Crystal & Space group & Case & Method & Remark & Calculated minimum direct energy gap [eV] & experiment \\
\hline
Mg₃CdN₂I₂ & Cmm2, no. 35 & +2.4% uniaxial strain along [010] & PBE+D3 & - & 0.941 & - \\
AlB₅N₆ & P6̄2m, no. 189 & - & revTPSS & - & 4.002 & - \\
Ca₃PbF₈ & P4/mmm, no. 123 & +1.8% shear strain between [110] and [001] & PBE & - & 4.728 & - \\
InP & P63mc & on the lattice of InAs & HSE06 & - & 0.702 & InP (P63mc): band gap = 1.42 eV (nanostructure, 300 K, photoluminescence) \\
Y₃TaO₇ & Cmcm, no. 63 & - & PBE & - & 3.623 & - \\
CsCl-type TlBr & Pm-3m & - & PBEsol & - & 1.578 & smallest direct gap = 3.02 eV (CsCl structure, 4.2 K, X6+ to X6-) \\
Ge₇Si & Pmm2, no. 25 & +3% biaxial strain in the (100) plane & HSE06 & - & 0.348 & - \\
w-BN & P63mc & -0.8% biaxial strain in the (11-20) plane & GW (G0W0@PBE) & - & 10.30 & BN (hexagonal (h-BN), P63/mmc): smallest direct gap = 6.4 eV (film, 300 K, photocurrent spectroscopy) \\
Lu₄AlNbO₁₀ & Cc, no. 9 & -2.4% biaxial strain in the (100) plane & PBE & - & 3.469 & - \\
AlN & F-43m & +0.75% biaxial strain in the (111) plane & HSE06@PBE & - & 5.329 & AlN (F-43m): smallest direct gap = 5.93 eV (film, spectroscopic ellipsometry) \\
AlB₃P₄ & P6̄m2, no. 187 & - & PBE+D3(BJ) & - & 0.587 & - \\
orthorhombic SiSe2 & Ibam & +3% biaxial strain in the (100) plane & GLLB-SC & - & 3.697 & - \\
LuCuNCl & P3m1 & - & revPBE & - & 2.008 & - \\
double perovskite cesium silver indium bromide & - & - & HSE06+D3(BJ) & - & 1.344 & optical gap = 2.36 eV (powder, diffuse reflectance) \\
AsSb₃SeTe₅ & Cm, no. 8 & - & PBE+D3(BJ) & doubtful: the gap is so narrow that the bands may be crossed or inverted & 0.227 & - \\
CaSn₂ZnO₄ & P4mm, no. 99 & at 2 GPa & LDA & - & 1.820 & - \\